First-principles data

tausonite (strontium titanium trioxide), -0.8% biaxial strain in the (001) plane by GW (G0W0 from PBE) -> calculated minimum direct band gap 3.745 eV; vs experiment: unstrained SrTiO3 (perovskite, Pm-3m): smallest direct gap 3.75 eV (ellipsometry)